Computed values

Task: estimate the PBEsol result for RbSnSb (No. 156).
Answer: calculated smallest direct gap 0.343 eV

Task: estimate the PBEsol result for HfZrN2 (P-3m1).
Answer: volume 12 Å³/atom

Task: estimate the vdW-DF2 result for Tl2ZrF6 (No. 164) (+2% (0001) biaxial strain).
Answer: energy relative to the unstrained cell 2.393 meV/atom and mean in-plane stress, positive in tension 1.073 GPa

Q: What does LDA give for AgCd2GaSe4 (I-42m)?
A: The volume is 25 Å³/atom.

Q: What does MACE-MPA-0 (machine-learned potential) give for ordered Mg0.25Cd0.25Zn0.5 (No. 65)?
A: The bulk modulus is 44 GPa.

Task: estimate the HSE06 result for Sr2BiSbO6 (C2/m).
Answer: mean distance from Sr to its 5 nearest neighbours 2.573 Å

Q: What does PBEsol give for B4PAsSb2 (No. 25) (external pressure of 2 GPa)?
A: The lowest optical phonon at the zone centre (negative if imaginary) is 108.1 cm⁻¹.

Q: What does N12 give for CdZn7S5Se3 (No. 156)?
A: The hole mass (harmonic mean over directions) is 0.450 m_e.

Task: estimate the r²SCAN result for Ca3BAsO3 (No. 194) (remark: without LO-TO splitting).
Answer: top optical phonon 1299 cm-1

Q: What does r²SCAN give for ordered Sn0.25Si0.375Ge0.375 (No. 6)?
A: The density is 4.585 g/cm³, the mean distance to the nearest neighbour is 2.448 Å, the lattice constant a is 6.766 Å, the lattice constant b is 4.076 Å, the lattice constant c is 7.085 Å and the β of the conventional cell is 90.00 °.

Task: estimate the PET-MAD-S 1.6 (machine-learned potential) result for Ga2BN2P (No. 44) (uniaxially strained by +1% along [001]).
Answer: volume 12 Å³/atom

Q: What does r²SCAN give for YNi3ZnAl (No. 10) (at the lattice parameters of CaNi3ZnAl)?
A: The phonon-limited resistivity at 300 K is 15 μΩ cm.

Task: estimate the Stillinger-Weber (force field) result for CdZn3Se2Te2 (No. 160).
Answer: volume 27 Å³/atom

Q: What does HSE06 give for BaLaZn2Si2 (No. 164)?
A: The lowest optical phonon at the zone centre (negative if imaginary) is 73.02 cm⁻¹.

Q: What does PBEsol give for SrHg3F8 (No. 221)?
A: The volume is 15 Å³/atom.

Task: estimate the HSE12+SOC result for Nb2WCN2 (No. 38) (shear strain of +3% between the [010] and [001] directions).
Answer: density of states within about 0.2 eV of the Fermi level 0.050 states/eV per atom, energy relative to the unstrained cell 7.145 meV/atom and shear stress 7.260 GPa

Q: What does PBEsol give for Ti5Ge (No. 65)?
A: The density of states within about 0.2 eV of the Fermi level is 1.169 states/eV per atom.

Q: What does PBEsol give for barium zirconate (BaZrO3) (No. 65)?
A: The energy of formation is -3.3 eV/atom.
Experiment gives BaZrO3 (Pm-3m) a formation enthalpy of -1780 kJ/mol, or -3.689 eV/atom (298 K, Barin's thermochemical tables).

Q: What does PBEsol give for Au2In (I4/mmm)?
A: The elastic constant C13 is 107.2 GPa, the elastic constant C33 is 237.9 GPa, the elastic constant C44 is 21.39 GPa, the Drude plasma energy (mean over directions) is 8.198 eV, the Drude plasma energy (in the basal plane) is 8.333 eV and the Drude plasma energy (along c) is 7.923 eV.

Task: estimate the HSE06 result for ordered Mg1.5Zn0.5Si (No. 224).
Answer: bulk modulus 60 GPa

Q: What does rVV10+SOC give for Sn2PtS2Se4 (P3m1)?
A: The calculated band gap is 0.0 eV.

Q: What does r²SCAN give for RbScGeCl6 (P312) (-2.25% biaxial strain in the (10-10) plane, other dimensions held)?
A: The mean in-plane stress, positive in tension is -0.879 GPa.

Task: estimate the PBEsol result for BeHgMg2S4 (R3m).
Answer: lowest optical phonon at the zone centre (negative if imaginary) 27.26 cm⁻¹

Q: What does PET-MAD-S 1.6 (machine-learned potential) give for InGaAl4Sb6 (No. 156)?
A: The volume is 30 Å³/atom.